monoclinic Sr₂ErBiO₆ (P2₁/c, no. 14); hybrid DFT (HSE06) (remark: 4f levels left out); computed lowest direct bandgap 4.20 eV; computed fundamental gap including spin–orbit effects 3.98 eV
wakefieldite-(Nd) (NdVO₄); hybrid DFT (HSE06) (remark: 4f levels left out); computed lowest direct bandgap 4.52 eV; computed fundamental gap including spin–orbit effects 4.52 eV [experiment: optical gap = 3.72 eV (zircon, single crystal, 298 K, UV-vis absorption)]
monoclinic GaAl₂P₃ (Cc, no. 9); hybrid DFT (HSE06); computed lowest direct bandgap 2.63 eV; computed fundamental gap including spin–orbit effects 2.26 eV; crystal density 2.93 g/cc; E_hull (compound itself excluded from the hull) 3 meV atom⁻¹
tetragonal AgAlGeSe₄ (I4̄, no. 82); hybrid DFT (HSE06); computed lowest direct bandgap 2.51 eV; computed fundamental gap including spin–orbit effects 2.38 eV [experiment: AgAlGeSe4 (phase not stated): optical gap = 2.02 eV (298 K)]
orthorhombic La₃SbO₇ (Cmcm, no. 63); hybrid DFT (HSE06); computed lowest direct bandgap 5.05 eV; crystal density 6.56 g/cc; E_hull (compound itself excluded from the hull) -60 meV atom⁻¹
tetragonal NdBiO₂Cl₂ (P4/nmm, no. 129); hybrid DFT (HSE06) (remark: 4f levels left out); computed lowest direct bandgap 4.51 eV
In3GaO6 (R-3); hybrid DFT (HSE06); computed lowest direct bandgap 3.08 eV
wurtz-kesterite Li₂ZnSnS₄; hybrid DFT (HSE06); computed lowest direct bandgap 3.38 eV [experiment: band gap = 2.87 eV (powder, diffuse reflectance)]
orthorhombic ThRu₂P₂ (Pnma, no. 62); hybrid DFT (HSE06); computed lowest direct bandgap 0.67 eV; computed fundamental gap including spin–orbit effects 0.55 eV
orthorhombic MgCd₂S₃ (Cmc2₁, no. 36); hybrid DFT (HSE06); computed lowest direct bandgap 2.94 eV; computed fundamental gap including spin–orbit effects 2.92 eV
orthorhombic GeSi₂Se₆ (Fdd2, no. 43); hybrid DFT (HSE06); computed lowest direct bandgap 2.79 eV
Ba2ZnTeO6 (Fm-3m); hybrid DFT (HSE06); computed lowest direct bandgap 2.62 eV; computed fundamental gap including spin–orbit effects 2.62 eV [experiment: Ba2ZnTeO6 (12-layer polytype, R-3m): band gap = 3.52 eV (powder, UV-visible absorption)]